Calculated properties

[GGA-PBEsol] Ni-Zn-Sn compound NiZnSn2 (space group P-3m1) (remark: without LO-TO splitting): highest phonon wavenumber at q = 0 (without LO–TO splitting) = 236 cm^-1
[r2SCAN meta-GGA] Sr4Cr6MoO16 (strontium chromium molybdenum oxide) (space group C2): magnetic moment per atom = 0.00 μ_B/atom
[HSE06@PBE] W2MoO9 (space group Cmmm), -1.2% uniaxial strain along [010]: theoretical VBM–CBM gap = 1.87 eV
[PBE+D3(BJ)] C7 Ge1 Si8 (space group Pm), -0.5% biaxial strain in the (001) plane: D(E) averaged from about 0.4 eV below to about 0.4 eV above EF = 0.090 states/eV per atom
[GGA-PBE] K2NiF4-type Sr2ZrO4: mean atomic volume = 15.7 Å³/atom
[r2SCAN meta-GGA] Pt3Fe (space group Pm-3m), on the lattice of Pt3Sn: magnetic moment per atom = 1.24 μ_B/atom [experiment: unstrained Fe0.25Pt0.75 (alloy, Fm-3m): saturation moment per atom 0.94 μB (4.2 K, magnetization)]
[DFT-LDA] TiMoS2Te2 (space group P-6m2), +0.5% biaxial strain in the (0001) plane: D(E) averaged from about 0.2 eV below to about 0.2 eV above EF = 0.677 states/eV per atom, strain energy per atom = 0.387 meV atom⁻¹, average in-plane stress (σxx + σyy)/2 (tensile > 0) = 0.553 GPa
[r2SCAN meta-GGA] TaNbO5 (tantalum niobium oxide) (space group P2/m): mean atomic volume = 12.3 Å³/atom